α-manganese molybdate by LAK -> lattice parameter a 10.547 Å, b 9.536 Å, c 7.171 Å, β 106.42 ° [experimental value: a = 10.469, b = 9.516, c = 7.143 Å (single crystal, single-crystal X-ray diffraction, on the paper's own axes)]
CuHgSe2O6 (space group P2_1/c) by vdW-DF2 -> site-resolved spin magnetic moment of Cu 0.58 μ_B
CdK3B5O10 (space group P2_1/c), r2SCAN-optimized structure by G₀W₀@HSE06 -> theoretical lowest direct bandgap 7.63 eV
rock-salt tantalum carbide (space group Fm-3m) by rev-vdW-DF2 -> lattice parameter a 4.462 Å [experimental value: a = 4.454 Å (cubic)]
B20 FeGe (space group P213) by DFT-PBE -> magnetic moment per atom 0.53 μ_B/atom [experimental value: saturation moment per atom 0.5 μB (cubic B20)]
kesterite Cu2ZnGeS4 (space group I-4) by BLYP -> E_f -0.49 eV per atom
o-lithium borohydride by hybrid DFT (HSE06) -> cell volume per atom 8.7 Å^3/atom
rock-salt europium sulfide by DFT-PBEsol -> magnetic moment per atom 3.46 μ_B/atom [experimental value: saturation moment per atom 3.44 μB (NaCl type, 0 K)]
β-gallium(II) sulfide, geometry: r2SCAN-rVV10 by DD-RSH-CAM with spin-orbit coupling -> theoretical lowest direct bandgap 3.26 eV [experimental value: smallest direct gap 2.8 eV (298 K, approximate one-photon absorption edge)]
zircon-type lutetium phosphate (space group I4_1/amd) by RPBE -> E_f -2.78 eV per atom [experimental value: formation enthalpy -1956 kJ/mol (powder, 298.15 K, oxide-melt solution calorimetry)]
SrFe12O19 (space group P63/mmc) by revPBE -> cell volume per atom 11.1 Å^3/atom [experimental value: volume 10.39 Å³/atom (diffraction)]
perovskite potassium copper fluoride (space group I4/mcm) by optB88-vdW -> lattice parameter a 5.831 Å, c 7.907 Å [experimental value: a = 5.828, c = 7.822 Å (tetragonal distorted perovskite, 78 K)]
2-MnP4 (space group P-1) by r2SCAN+rVV10 -> cohesive energy per atom 3.90 eV per atom
iron phosphorus trisulfide (FePS3) (space group C2/m) by PBE+D3 (remark: D3 may have made this false; in its own antiferromagnetic order) -> magnetic moment per atom 0.00 μ_B/atom
δ-dinickel silicide by r2SCAN+rVV10 -> cohesive energy per atom 5.42 eV per atom
magnesium aluminate spinel (space group Fd-3m) by HSE06+D3 (remark: the highest of several) -> zone-center LO phonon frequency 879 cm-1